Computed values

strontium fluoride SrF₂ (space group Fm3̄m), on the lattice of HgF2; r2SCAN (remark: doubtful); hole eff. mass (directional harmonic avg.) 2.016 m_e
Ta-Mo compound TaMo (space group P4/nmm), 4 + 4 superlattice; r2SCAN; computed energy band gap 0.00 eV
B2 RuGa (space group Pm-3m); PBEsol; N(E) within ~0.2 eV of EF 0.888 states/eV per atom; average Fermi velocity 4.823 10⁵ m/s; unscreened plasma energy averaged over polarisation directions 7.534 eV; mean ρ0 × λ over crystal directions 5.705 10⁻¹⁶ Ω m²
gallium aluminum phosphide GaAlP₂ (space group P4̄m2); PBEsol; bulk elastic modulus 86 GPa
cadmium oxide CdO (space group Fm3̄m), +0.75% biaxial strain in the (111) plane; PBE+D3(BJ); atomic volume 13.5 Å3/atom [measured: unstrained CdO (Fm-3m): volume = 12.95 Å³/atom (diffraction)]
Ag (space group Fm3̄m); PBEsol; elastic tensor component C44 53.19 GPa; unscreened plasma energy averaged over polarisation directions 9.197 eV; mean ρ0 × λ over crystal directions 8.369 10⁻¹⁶ Ω m²; Poisson's ratio from the Hill-averaged bulk and shear moduli 0.367; polycrystalline P-wave velocity 3.928 km s⁻¹; vt (polycrystal) 1.800 km s⁻¹ [measured: C44 = 46 GPa (single crystal, 300 K), plasma energy = 9.2 eV (Drude fit with constant interband permittivity), Poisson's ratio = 0.367 (fcc), longitudinal speed of sound = 3.65 km/s (polycrystal, 295 K), transverse speed of sound = 1590 m/s (from measured elastic properties)]
Ti-Mo compound TiMo₃ (space group Cmmm); EAM (force field); atomic volume 16.0 Å3/atom
V-Pd compound VPd₂ (space group Immm); PET-OMAD-S (machine-learned potential) (remark: without LO-TO splitting); ω_max(Γ) 234 cm^-1
PtCu3 (space group Pmmm); WC; N(E) within ~0.2 eV of EF 0.357 states/eV per atom; average Fermi velocity 6.672 10⁵ m/s
B1 LiBr; PBEsol; GH 19.07 GPa; Young's modulus (Voigt–Reuss–Hill average) 46.92 GPa; elastic tensor component C11 52.82 GPa; elastic tensor component C12 17.00 GPa; elastic tensor component C44 19.89 GPa; max. Γ phonon freq. (computed cell) 204.8 cm^-1 [measured: shear modulus = 15.06 GPa (rock salt, 295 K, Hill average of single-crystal elastic constants, ultrasonic pulse), Young's modulus = 37.67 GPa (NaCl structure, polycrystal, 298 K, Voigt-Reuss-Hill average of single-crystal constants, from single-crystal elastic constants), C11 = 39.4 GPa (single crystal, 298 K), C12 = 18.8 GPa (single crystal, 298 K), C44 = 19.3 GPa (295 K)]
AlB2-type NbB₂ (space group P6/mmm); r2SCAN; phonon-limited in-plane resistivity ρab at 300 K 9.843 μΩ-cm; 300 K lattice-scattering resistivity along c 9.856 μΩ-cm; electron-phonon interaction constant lambda 0.801; mean free path of electrons at 300 K 6.681 nm [measured: resistivity = 12 μΩ cm (295 K, handbook value), resistivity = 12 μΩ cm (C32, hexagonal), electron–phonon coupling constant = 0.36 (polycrystal, by McMillan's formula, McMillan formula from calorimetric Tc and Debye temperature)]
yttrium carbide Y₂C (space group R3̄m), at 1.5 GPa; PBEsol; ρλ figure of merit for basal-plane transport 13.59 10⁻¹⁶ Ω m²; ρ × λ parallel to the c axis 28.85 10⁻¹⁶ Ω m²